Calculated properties

WMo₂ReS₈, atomically thin sheet, -1.2% in-plane biaxial strain by GGA-PBE → computed bandgap energy 0.00 eV
TaNb₃O₈ (P2/m) by GGA-PBEsol → length of lattice vector a 4.928 Å, b 2.880 Å, c lattice constant 9.865 Å, D_calc 6.968 g cm⁻³, mean nearest-neighbour (NN) spacing 1.998 Å, β (conventional cell) 90.05 deg
hcp Ti by GGA-PBEsol → polycrystalline longitudinal sound velocity 6.123 km/s, aggregate shear-wave velocity VS 3.072 km/s, θD from elastic constants 401.8 K [experimental value: longitudinal speed of sound = 6070 m/s (298 K), transverse speed of sound = 3.2 km/s (293 K), Debye temperature = 430 K (approximate)]
Be₄I₅Br₃ (P1), (001) plane strained biaxially by -1.5% by PBE+D3(BJ) → energy relative to the unstrained structure 0.912 meV per atom, mean in-plane stress σ∥ (positive = tensile) -0.284 GPa
2H-SiC (P63mc), started as wurtzite by EDIP (force field) → B0 226 GPa [experimental value: SiC (zinc-blende (B3, 3C), F-43m): bulk modulus = 221 GPa (powder, 300 K, in situ synchrotron XRD)]
YAlN₂ (C2/m) by GGA-PBE → electron effective mass m* 0.32 m0
Ti2V2Si3Hf (Pm) by GGA-PBE → DOS within ~0.2 eV of EF 0.812 states/eV per atom
Ta₂NbN₃ (P3m1) by GGA-PBEsol → V/N 12.8 Å³/atom
Ba₃SnTi₂O₉ (P4/mmm), (100) plane strained biaxially by +1% by PBE0+D3(BJ)-ATM → computed min. direct gap 4.066 eV
Ti₃Cu₂Al₂ (I4mm), (001) plane strained biaxially by -3% by r²SCAN → V/N 14.4 Å³/atom
DyMnB₄ (Pbam) by GGA-PBE → V/N 9.6 Å³/atom
SnSi₂Ge₃ (P3m1), (0001) plane strained biaxially by -0.5% by GFN1-xTB (tight binding) → V/N 24.4 Å³/atom
GeSi₂O₆ (C2), uniaxial strain ε = +2.4% along [100] by PW91 (remark: doubtful) → orientationally averaged effective hole mass (harmonic average) 3.034 m0
SrMn₂P₂ (P-3m1) by GGA-PBEsol → length of lattice vector a 3.777 Å, c lattice constant 7.063 Å, D_calc 4.937 g cm⁻³, mean nearest-neighbour (NN) spacing 2.389 Å
Hf₃Co₃GeSi₂ (P-6) by GGA-PBEsol → V/N 14.3 Å³/atom
Ga₄P₃As (P-4m2) by HSE06@PBE → computed min. direct gap 2.122 eV